tetragonal Sr5MgN2Sb2 (I4/mmm) was studied in PBEsol, where its bulk modulus equals 54 GPa.

Within HSE06, orthorhombic calcium indium oxide (CaIn2O4) (Cmcm) (biaxial ε_∥ = +0.5%, (100) plane) is found to have a lattice constant a of 3.190 Å, a lattice constant b of 10.61 Å, a lattice constant c of 10.51 Å, a density of 6.231 g/cm³, a mean distance to the nearest neighbour of 2.171 Å and a shortest distance from Ca to its first shell of neighbours of 2.293 Å.

monoclinic InAl2As2Sb (Cm) was studied in r²SCAN, where its volume equals 26.7 Å³ per atom.

Within PBEsol, monoclinic tellurium(IV) oxide (TeO2) (C2) (remark: without LO-TO splitting) is found to have a top optical phonon of 713 cm⁻¹. Measurements on TeO2 (P43212) find a highest zone-centre phonon of 786 cm⁻¹ (single crystal, 85 K, Raman scattering).

TiMo5 (Cmmm) was studied in r²SCAN, where its lattice constant a equals 4.444 Å, its lattice constant b equals 9.460 Å, its lattice constant c equals 4.451 Å, its density equals 9.363 g/cm³ and its mean distance to the nearest neighbour equals 2.708 Å.

tetragonal YHfZr2 (P4/mmm) was studied in HSE06, where its elastic Debye temperature equals 223.2 K.

monoclinic ordered Cu5Sn0.5Ge0.5 (C2/m) (external pressure of 6 GPa) was studied in PBEsol, where its volume equals 12.0 Å³ per atom.

tetragonal ZrAuCd2 (P4/mmm) (in the ZrAuIn2 lattice) was studied in HSE06, where its theoretical band gap equals 0.00 eV.

Within HSE06, monoclinic HgPbSn2Te4 (P2/m) is found to have a theoretical band gap of 0.00 eV.

ScHf2N3 (P-3m1) was studied in r²SCAN, where its theoretical band gap equals 0.00 eV.

orthorhombic MgTaAu2 (Pmmm) (in the MgTaIr2 lattice) was studied in vdW-DF-C09, where its density of states within about 0.2 eV of the Fermi level equals 0.621 states/eV per atom and its mean Fermi velocity equals 4.910 10⁵ m/s.

monoclinic ordered CrIn0.5Ga0.5O3 (Pm) was studied in PBEsol+SOC, where its net moment equals 0.60 μB per atom.